YTi2InC (P4/mmm); PET-OMat-S (machine-learned potential); bulk modulus: 112 GPa
BiAl4AsSb2 (R3m); PET-OMAD-S (machine-learned potential); bulk modulus: 51 GPa
Pd2PtZn (P4/mmm); PET-OMAD-S (machine-learned potential); bulk modulus: 187 GPa
PbSn3 (Pm-3m); PET-OMAD-S (machine-learned potential); bulk modulus: 51 GPa
CdHgZn4Se2Te4 (C2); MACE-MPA-0 (machine-learned potential); bulk modulus: 44 GPa
MgTe (F-43m); AFQMC; bulk modulus: 40 GPa
FePd7 (Fm-3m); MACE-MPA-0 (machine-learned potential); bulk modulus: 160 GPa
Zn3PdNi2Sc6 (Cmmm); DFT-r2SCAN; bulk modulus: 97 GPa
CaKRbH4 (I4mm); DFT-HSE06; bulk modulus: 19 GPa
Mn4ZnGa3Ge4 (Amm2); DFT-PBEsol; bulk modulus: 133 GPa
HfRhPdSn (F-43m); DFT-HSE06; bulk modulus: 179 GPa
Fe6SnSi (P4/mmm); DFT-r2SCAN (remark: doubtful: it relaxed to a cell whose proportions differ from the given one's by over 8%); bulk modulus: 153 GPa
Al3Rh (Pm-3n); SevenNet-0 (machine-learned potential); bulk modulus: 137 GPa
GaTiB (P-6m2); MACE-MPA-0 (machine-learned potential); bulk modulus: 151 GPa
NbWSi2 (P4mm); DFT-PBEsol; bulk modulus: 217 GPa
rhombohedral TiBaO3 (R3m); DFT-PBEsol; bulk modulus: 125 GPa [observed: bulk modulus 124 GPa (rhombohedral perovskite, 175 K, high-pressure neutron powder diffraction)]
MgGeP2O8 (C2/m); SevenNet-0+D3(BJ) (machine-learned potential); bulk modulus: 95 GPa
GaInS2 (C2/c); DFT-r2SCAN; bulk modulus: 22 GPa
PdNbTa2 (P4/mmm); PET-OMat-S (machine-learned potential); bulk modulus: 190 GPa
RuMn3Sc2Si4 (C222); MACE-MPA-0 (machine-learned potential); bulk modulus: 120 GPa
BiCd2SbO6 (R-3); HISS; bulk modulus: 164 GPa
SnMo3 (P4/mmm); DFT-r2SCAN; bulk modulus: 223 GPa
CdHg2Zn2Te5 (R3m); Stillinger-Weber (force field); bulk modulus: 47 GPa
CsBa2O6I (R3); DFT-PBEsol; bulk modulus: 44 GPa